Computed values

When Ba2NbO6Tl in R-3, No. 148 is calculated with HSE06, the calculated band gap is 3.70 eV.

We ran r²SCAN on GaInNb6 in Pm-3, No. 200 (+2.4% uniaxial strain along [111]) and found that its σ_uniaxial (tensile > 0) is 2.037 GPa.

When Cu3MoTe4 in P-43m, No. 215 is calculated with r²SCAN, the compression modulus is 30 GPa.

When Fe4MnNiPt4 in P4mm, No. 99 is calculated with r²SCAN, the density of states N(E) averaged over approximately E_F ± 0.2 eV is 0.576 states/eV per atom, the degree of spin polarisation around E_F is -49.12 % and the max. atomic spin moment m_s is 3.744 μB.

We ran r²SCAN on AgLaMgPb2 in I-4m2, No. 119 and found that its E_f is -0.37 eV/atom.

We ran LDA on h-boron nitride in P6_3/mmc, No. 194 and found that its conduction-band effective mass is 0.50 m₀.

When cubic potassium manganese chloride is calculated with G0W0+BSE, the E_B of the lowest-lying direct exciton is 1.191 eV and the refractive index at λ = 589 nm from the Bethe–Salpeter equation is 1.713.

When N3SiSr3 in R-3, No. 148 is calculated with BLYP, the calculated smallest direct gap is 0.458 eV.

When ZnCu7 in Fm-3m is calculated with GGA-PBEsol, the lowest optical phonon frequency at Γ (imaginary shown as negative) is 107.5 cm⁻¹.

When AgSiY in P6_3/mmc, No. 194 is calculated with r²SCAN, the density of states N(E) averaged over approximately E_F ± 0.2 eV is 0.319 states/eV per atom, the modulus of rigidity (Hill average) is 52.27 GPa, the E_Hill is 131.9 GPa, the elastic stiffness c11 is 192.1 GPa, the elastic stiffness c12 is 72.91 GPa and the elastic stiffness c13 is 56.00 GPa.

We ran SevenNet-l3i5 (machine-learned potential) on GaNiU in P-62m, No. 189 and found that its mean atomic volume is 17.0 Å³/atom. When it is measured, the volume is 17.32 Å³/atom (diffraction).

When Mg2O7SrTi2 in P1, No. 1 (Cm order with 67% unlike pairs) is calculated with HSE06, the calculated band gap is 2.27 eV.

We ran MS2 on platinum monogermanide (PtGe) in P6_3/mmc, No. 194 (remark: doubtful) and found that its ⟨v_F⟩ is 8.165 10⁵ m/s.

When PtFe2Ni5 in Cmmm is calculated with PET-OMat-S (machine-learned potential), the modulus of rigidity (Hill average) is 89.25 GPa, the E_Hill is 227.3 GPa, the Voigt-Reuss-Hill Poisson ratio ν_VRH is 0.274, the isotropic aggregate V_P is 5.195 km s⁻¹, the polycrystalline shear wave velocity is 2.900 km s⁻¹ and the Debye characteristic temperature from elastic data is 422.9 K.

We ran LDA on MgO8Zn7 in P3m1, No. 156 and found that its conduction-band effective mass is 0.19 m₀.

When AlO6Y3 in R3, No. 146 (at 6 GPa) is calculated with GGA-PBEsol (remark: doubtful), the hole effective mass (harmonic mean over directions) is 2.074 m₀.